Computed values

Cd3Nb2Sb2P2 in Cmm2 by LAK (remark: doubtful: it includes the strain energy of another functional's geometry) -> formation energy 0.04 eV per atom
MnCoPt3Ni3 in P4mm by DFT (PBE) (remark: doubtful: it includes the strain energy of another functional's geometry) -> formation energy -0.11 eV per atom
ZnCdSnO4 in Pmc21 by RPBE (remark: doubtful: it includes the strain energy of another functional's geometry) -> formation energy -1.19 eV per atom
Si5C3Ge2 in R3m by vdW-DF2 (remark: doubtful: it includes the strain energy of another functional's geometry) -> formation energy 0.44 eV per atom
PdZn4Ca in Cmmm by DFT (PBE) -> formation energy -0.40 eV per atom
AgW2 in P-3m1 by DFT (PBE) -> formation energy 0.56 eV per atom
Zn2Cd2S3Se in Amm2 by MACE-MPA-0 (machine-learned potential) -> formation energy -0.70 eV per atom
A15 Mo3Si by DFT (PBE) -> formation energy -0.32 eV per atom [experiment: formation enthalpy = -125.2 kJ/mol, or -0.3244 eV/atom (298 K, combustion calorimetry)]
Ti2TaC3 in Immm by DFT (PBE) -> formation energy -0.87 eV per atom
Ti2CoNiSi2 in P21/m by revPBE (remark: doubtful: it includes the strain energy of another functional's geometry) -> formation energy -0.79 eV per atom
CsGaS2-mC16 in C2/c by DFT (PBE) -> formation energy -1.08 eV per atom
Ti4FeCo5Ga2 in Amm2 by SevenNet-0 (machine-learned potential) -> formation energy -0.45 eV per atom
Al4SbAs3 in P-43m by SCAN -> formation energy -0.47 eV per atom
Ti4TaHf3Si8 in Pm by DFT (PBEsol) -> formation energy -0.81 eV per atom
Sn2S3Se in Pmc21, sheet, 1L nanosheet by MACE-MPA-0+D3(BJ) (machine-learned potential) -> formation energy -0.42 eV per atom
Nb3Hf2CN4 in Immm by SevenNet-0 (machine-learned potential) -> formation energy -1.18 eV per atom